DFT results

DFT-HSE06 predicts that the (010) surface of In3Ga2P4Sb (Cm) (4.1 Å film) has a mean distance to the nearest neighbour of 2.411 Å, a distance between the film's outermost nuclei of 3.480 Å and a shortest distance between two atoms of 2.292 Å. DFT (LDA) gives Bi substituting for Pb (site 1 of 4) in Pb7Se5Te2 (C2/m) (1 in 21) a theoretical gap between filled and empty levels of 0.000 eV. DFT (LDA) predicts that the BiLa2Te(001) surface (I41/amd, no. 141) (film thickness 9.7 Å) (remark: doubtful) has a density of states within about 0.2 eV of the Fermi level of 0.464 states/eV per atom. MACE-MPA-0+D3(BJ) (machine-learned potential) gives ZnMgSr4SbAs3 (Cm, no. 8) a bulk modulus of 43 GPa. SevenNet-0 (machine-learned potential) gives the Rh3Mn2Sb(10-10) surface (P-3m1, no. 164) (film thickness 7.5 Å) a surface energy of 1.65 J/m2. DFT-PBEsol predicts that neutral antisite Al on the Ti sublattice in AlMo4W2Ti (R-3m, no. 166) (32-atom simulation cell, with respect to the elemental phases) has a formation energy of 0.77 eV. DFT-HSE06 predicts that Nb substituting for Mg (4-fold site) in Mg2SiO4 (Cmc21, no. 36) (substituted fraction x = 1/12) has a substitution energy of 5.11 eV. DFT-HSE06 gives the AlRh2Ti(100) surface (I4/mmm, no. 139) (film thickness 4.1 Å) a work function of 4.38 eV. DFT-PBEsol predicts that In substituting for Ga in GaRh2Mn (P4/mmm, no. 123) (substituted fraction x = 1/8) has a density of states within about 0.4 eV of the Fermi level of 0.496 states/eV per atom, a spin polarisation near the Fermi level of 54.73 %, a net spin moment of the cell of 32.68 μB and a largest spin moment on one atom of 3.530 μB. DFT-HSE06 gives Al3IrRu2Sc3 (P-62m, no. 189) a density of states within about 0.4 eV of the Fermi level of 0.519 states/eV per atom. DFT-PBEsol predicts that Hf substituting for Cu in cubic Cu3N (substituted fraction x = 1/24) has a theoretical gap between filled and empty levels of 0.000 eV. PET-OMAD-S (machine-learned potential) predicts that neutral antisite S on the Sb sublattice in La3Sb2S (P-3m1, no. 164) (24-atom simulation cell, with respect to the elemental phases) has a formation energy of -1.80 eV. DFT-r2SCAN predicts that neutral antisite Sb on the As sublattice (next to 1 Al and 3 Ga) in Al2Ga2As3Sb (P3m1, no. 156) (32-atom simulation cell, with respect to the elemental phases) has a formation energy of 0.63 eV. DFT-r2SCAN gives CaBaLi2P2 (P-3m1, no. 164) a formation energy of -1.15 eV/atom. DFT-PBEsol gives In2SrP2 (R-3m, no. 166) a volume of 25.7 Å³/atom. In experiments on In2SrP2 (P63/mmc), the volume is 25.86 Å³/atom (90 K, diffraction). BEEF-vdW gives Zn3Fe4 (I4/mmm, no. 139) a net magnetic moment of 1.19 μB/atom. DFT-PBEsol gives Pt substituting for Co in Ru2IrCo (P-6m2) (12.5% Pt) a lattice constant a of 2.676 Å, a lattice constant c of 16.74 Å, a mean distance from the doped site to its 12 nearest neighbours of 2.640 Å and a change in volume per atom of 1.047 %. DFT-HSE06 gives the Cu4Au3Rh(100) surface (C2/m, no. 12) (film thickness 6.0 Å) a theoretical band gap of 0.00 eV. PET-OMAD-S (machine-learned potential) predicts that neutral antisite Ca on the Mg sublattice in Cu4Mg2Ca (I4/mmm, no. 139) (28-atom simulation cell, with respect to the elemental phases) has a formation energy of 0.67 eV. rVV10 predicts that MgPbBr4 (P2/m) has a mean electron effective mass of 0.53 m_e. DFT (LDA) gives a nanosheet of TiHfSe2Te2 (Cm, no. 8) (layer number N = 1) a density of states within about 0.2 eV of the Fermi level of 0.281 states/eV per atom. DFT-HSE06 gives Sb substituting for Si in SrAg2SiTe4 (I222) (1 in 4) (remark: doubtful: it includes the strain energy of another functional's geometry) a substitution energy of 1.23 eV. DFT-r2SCAN predicts that Ga substituting for Zn (site 3 of 3) in InZn12 (I4/mmm, no. 139) (8.33% Ga substitution) has a density of states within about 0.4 eV of the Fermi level of 0.297 states/eV per atom. DFT-PBEsol gives Co3B (Pnma, no. 62) a density of states within about 0.4 eV of the Fermi level of 1.056 states/eV per atom, a spin polarisation near the Fermi level of -54.24 % and a largest spin moment on one atom of 1.212 μB. As measured, it has an ordered moment of 1.116 μB (for Co, saturation magnetization). DFT-r2SCAN gives Ag substituting for Cd (site 1 of 3) in Hg2Cd3MgTe6 (P3m1, no. 156) (substituted fraction x = 1/9) a substitution energy of 1.41 eV. DFT-r2SCAN gives ordered CdS0.2Te0.8 (Imm2, no. 44) a volume of 33.0 Å³/atom. MS1 predicts that FeLaCN (P4/nmm, no. 129) has a density of states within about 0.2 eV of the Fermi level of 0.359 states/eV per atom. DFT-HSE06 gives the SnS(001) surface (P4/nmm, no. 129) (film thickness 11.8 Å) (remark: doubtful: it includes the strain energy of another functional's geometry) a surface energy of -0.10 J/m2. r²SCAN+D3(BJ)-ATM gives a neutral O interstitial defect in AlInY2N4 (Pm, no. 6) (32-atom simulation cell, with respect to the elemental phases) a formation energy of -2.03 eV. BEEF-vdW predicts that the ZnTe(001) surface (Pmmn, no. 59) (film thickness 8.6 Å) has a theoretical band gap of 0.00 eV. In the lab, bulk ZnTe (cubic, F-43m) shows a band gap of 2.28 eV (300 K, direct). DFT-PBEsol predicts that D024 TiPd3 (P63/mmc) has a density of states within about 0.4 eV of the Fermi level of 0.471 states/eV per atom. rVV10 gives Al5Co (P-3m1, no. 164) a density of states within about 0.4 eV of the Fermi level of 0.520 states/eV per atom, a spin polarisation near the Fermi level of -15.41 % and a largest spin moment on one atom of 0.631 μB.